Q: What does GGA-PBEsol give for monoclinic ordered W0.125Mo0.875 in P2/m (+1.2% shear, axes [001] and [010])?
A: The N(E) within ~0.2 eV of E_F is 0.631 states/eV per atom, the E(ε) − E(0) is 0.756 meV atom⁻¹ and the shear stress τ is 1.388 GPa.

Task: estimate the GGA-PBEsol result for monoclinic CuNi3Sn2Bi in Cm (+2% strain along the [001] axis, no transverse cell relaxation).
Answer: N(E) within ~0.2 eV of E_F 0.535 states/eV per atom, E(ε) − E(0) 3.135 meV atom⁻¹ and uniaxial tensile stress (negative in compression) 2.895 GPa

Task: estimate the GGA-PBE result for Fe in Fm-3m (remark: doubtful).
Answer: N(E) within ~0.2 eV of E_F 1.695 states/eV per atom, average Fermi velocity 3.601 10⁵ m/s, shear modulus (VRH average) 138.8 GPa, Young's modulus E in the Hill approximation 360.2 GPa, c11 403.4 GPa and c12 243.9 GPa
When Fe (Im-3m) is measured, the shear modulus is 82 GPa (polycrystal, electrolytic). When Fe (ferrite (bcc), Im-3m) is measured, the Young's modulus is 211 GPa (293 K, dynamic technique).

Q: What does GGA-PBE give for tetragonal Sr2NbTiO6 in P4/mmm (ε_[001] = +1%, uniaxial)?
A: The N(E) within ~0.2 eV of E_F is 0.205 states/eV per atom, the E(ε) − E(0) is 1.103 meV atom⁻¹ and the uniaxial tensile stress (negative in compression) is 2.719 GPa.

Q: What does GGA-PBEsol give for rhombohedral Au2In3Sb in R3m (biaxial ε_∥ = +1%, (0001) plane)?
A: The N(E) within ~0.2 eV of E_F is 0.369 states/eV per atom and the mean in-plane stress (negative in compression) is 0.836 GPa.

Task: estimate the r²SCAN+rVV10 result for orthorhombic ordered NbAs0.25P0.75 in Pmm2 (remark: doubtful).
Answer: N(E) within ~0.2 eV of E_F 0.108 states/eV per atom

Q: What does PBEsol+D3(BJ) give for monoclinic In2CuSn in C2/m (at 1.5 GPa)?
A: The N(E) within ~0.2 eV of E_F is 0.375 states/eV per atom and the average Fermi velocity is 11.46 10⁵ m/s.

Q: What does WC give for alpha-LiBi?
A: The N(E) within ~0.2 eV of E_F is 0.325 states/eV per atom and the average Fermi velocity is 13.01 10⁵ m/s.

Q: What does GGA-PBE give for WTaSeTe3 in P3m1?
A: The N(E) within ~0.2 eV of E_F is 0.520 states/eV per atom.

Task: estimate the vdW-DF-cx result for La2MnAlO6 in P4/mmm (remark: doubtful).
Answer: N(E) within ~0.2 eV of E_F 0.163 states/eV per atom and spin polarisation near the Fermi level -27.41 %

Task: estimate the LAK result for orthorhombic NaSrTa2O6 in Cmmm (+2% (001) biaxial strain, out-of-plane dimension fixed).
Answer: N(E) within ~0.2 eV of E_F 0.188 states/eV per atom, E(ε) − E(0) 9.644 meV atom⁻¹ and mean in-plane stress (negative in compression) 6.711 GPa

Q: What does GGA-PBEsol give for B2 LaMg in Pm-3m?
A: The N(E) within ~0.2 eV of E_F is 0.981 states/eV per atom and the average Fermi velocity is 3.738 10⁵ m/s.

Task: estimate the revPBE result for tetragonal Zr2PtNi in P4/mmm.
Answer: N(E) within ~0.2 eV of E_F 1.111 states/eV per atom and average Fermi velocity 3.989 10⁵ m/s

Task: estimate the GGA-PBE result for tetragonal Hf2Sn2PI in P4mm (remark: doubtful).
Answer: N(E) within ~0.2 eV of E_F 0.259 states/eV per atom

Task: estimate the optB86b-vdW result for trigonal Sn2C3Si3 in P3m1.
Answer: N(E) within ~0.2 eV of E_F 0.317 states/eV per atom

Q: What does r²SCAN give for cubic BaMg4La in F-43m?
A: The N(E) within ~0.2 eV of E_F is 0.819 states/eV per atom.

Task: estimate the GGA-PBE result for cubic PtPdSi in F-43m (ε_[001] = -1.5%, uniaxial) (remark: doubtful).
Answer: N(E) within ~0.2 eV of E_F 1.179 states/eV per atom, average Fermi velocity 3.356 10⁵ m/s, E(ε) − E(0) 2.190 meV atom⁻¹ and uniaxial tensile stress (negative in compression) 22.23 GPa

Q: What does GGA-PBE give for orthorhombic NbOTe in Pmn21?
A: The N(E) within ~0.2 eV of E_F is 0.629 states/eV per atom.

Q: What does GGA-PBEsol give for hexagonal ThSi in P63/mmc?
A: The N(E) within ~0.2 eV of E_F is 0.408 states/eV per atom and the average Fermi velocity is 2.698 10⁵ m/s.

Q: What does GGA-PBE give for tetragonal MgTiCo6C2 in P4/mmm (ε_[100] = +1%, uniaxial) (remark: doubtful: the average over energy may be far from the value at the Fermi level itself, and can even change the other way)?
A: The N(E) within ~0.2 eV of E_F is 0.444 states/eV per atom.

Task: estimate the GGA-PBEsol result for rock-salt CdTe in Fm-3m.
Answer: N(E) within ~0.2 eV of E_F 0.432 states/eV per atom and average Fermi velocity 6.001 10⁵ m/s

Task: estimate the r²SCAN result for rhombohedral Pb2SiC2 in R3m (remark: doubtful).
Answer: N(E) within ~0.2 eV of E_F 0.289 states/eV per atom

Task: estimate the RPBE result for tetragonal Pt3Ni3Sn2 in P-4m2 (constrained to the Pt3Ni3Pb2 lattice) (remark: doubtful).
Answer: N(E) within ~0.2 eV of E_F 0.449 states/eV per atom

Q: What does GGA-PBEsol give for monoclinic Ni3Cu3Sn2 in Pm (at 10 GPa)?
A: The N(E) within ~0.2 eV of E_F is 0.447 states/eV per atom.

Task: estimate the DFT-LDA result for rhombohedral FeCl2 in R-3m.
Answer: N(E) within ~0.2 eV of E_F 0.663 states/eV per atom, average Fermi velocity 1.704 10⁵ m/s, spin polarisation near the Fermi level -100 % and largest local magnetic moment (spin contribution) 3.558 μ_B
In experiments on it, the ordered moment is 4.5 μB (for Fe, neutron diffraction).

Task: estimate the GGA-PBEsol result for β-LiAl in Fd-3m.
Answer: N(E) within ~0.2 eV of E_F 0.183 states/eV per atom and average Fermi velocity 5.383 10⁵ m/s

Q: What does GGA-PBEsol give for rhombohedral Al4As3 in R-3m?
A: The N(E) within ~0.2 eV of E_F is 0.293 states/eV per atom.

Task: estimate the r²SCAN result for gamma′-AlNi3 in Pm-3m.
Answer: N(E) within ~0.2 eV of E_F 0.578 states/eV per atom, average Fermi velocity 3.167 10⁵ m/s, spin polarisation near the Fermi level -62.70 % and largest local magnetic moment (spin contribution) 0.332 μ_B
In the lab, it shows an ordered moment of 0.075 μB (cubic Cu3Au type (L1_2), for Ni, magnetisation).

Task: estimate the GGA-PBEsol result for orthorhombic Ta3CN2 in Amm2 (+1.5% (010) biaxial strain, out-of-plane dimension fixed) (remark: doubtful: the average over energy may be far from the value at the Fermi level itself, and can even change the other way).
Answer: N(E) within ~0.2 eV of E_F 0.220 states/eV per atom

Q: What does GGA-PBE give for ψ-Au3In2 (ε_[11-20] = +1%, uniaxial)?
A: The N(E) within ~0.2 eV of E_F is 0.295 states/eV per atom, the E(ε) − E(0) is 0.073 meV atom⁻¹ and the uniaxial tensile stress (negative in compression) is 0.034 GPa.

Q: What does GGA-PBE give for tetragonal TiNb2CN2 in I4mm (ε_[001] = -0.8%, uniaxial)?
A: The N(E) within ~0.2 eV of E_F is 0.410 states/eV per atom, the E(ε) − E(0) is 1.246 meV atom⁻¹ and the uniaxial tensile stress (negative in compression) is -4.655 GPa.

Task: estimate the DFT-LDA result for CdSiSeTe2 in R3m (remark: doubtful: the k-mesh, or the interpolation on it, may be too coarse).
Answer: N(E) within ~0.2 eV of E_F 0.385 states/eV per atom